Calculated properties

DFT (PBEsol) gives Hf3Zr3Pt4Ni2 in Pm (1 + 1 superlattice) a calculated band gap of 0.00 eV. DFT (PBEsol) predicts that CoFeRu4Sc6 in Pmmm, orthorhombic (superlattice with a 1 + 1 repeat) has an energy of formation of -0.41 eV per atom. DFT-LDA predicts that zinc blende GaN in F-43m, cubic has a volume of 11.1 Å³ per atom. As measured, GaN (P63mc) has a volume of 11.52 Å³/atom (diffraction). DFT (r2SCAN) gives AgAlCl3I in P1, triclinic a calculated band gap of 3.83 eV. SevenNet-l3i5 (machine-learned potential) predicts that As2CuLaNaNi in P-6m2, hexagonal (superlattice with a 2 + 2 repeat) has a bulk modulus of 44 GPa. DFT (PBEsol) predicts that Al2GaMn in P6_3/mmc, hexagonal has a volume of 14.5 Å³ per atom. r²SCAN+D3(BJ) predicts that Ca2O3V in P-3m1, trigonal (remark: not the ground state) has a net moment of 0.50 μB per atom. r²SCAN+rVV10 gives a sheet of MnSeTe a net moment of 1.03 μB per atom. DFT (r2SCAN) gives Al4Ca2GeSn in Cmmm, orthorhombic a density of states within about 0.4 eV of the Fermi level of 0.405 states/eV per atom. DFT-LDA gives AlKO2 in P6_3/mmc, hexagonal a mean electron mass of 0.48 electron masses. hybrid DFT (HSE06) gives NiPdAl in P4/mbm (1 + 1 superlattice) a volume of 13.5 Å³ per atom. hybrid DFT (HSE06) predicts that zinc-blende GaBi in F-43m has a density of states within about 0.4 eV of the Fermi level of 0.054 states/eV per atom. OFR2 predicts that GaHfNiPd in F-43m, cubic has a calculated band gap of 0.00 eV. DFT (r2SCAN) predicts that ordered Al0.5Ga0.5N in P3m1, trigonal (superlattice with a 1 + 1 repeat) has a mean electron mass of 0.24 electron masses. DFT (r2SCAN) gives AlAsInN in P3m1, trigonal a density of states within about 0.4 eV of the Fermi level of 0.085 states/eV per atom. DFT (r2SCAN) predicts that CrMnReTa4W in Pmm2, orthorhombic (superlattice with a 3 + 3 repeat) has a density of states within about 0.4 eV of the Fermi level of 0.567 states/eV per atom.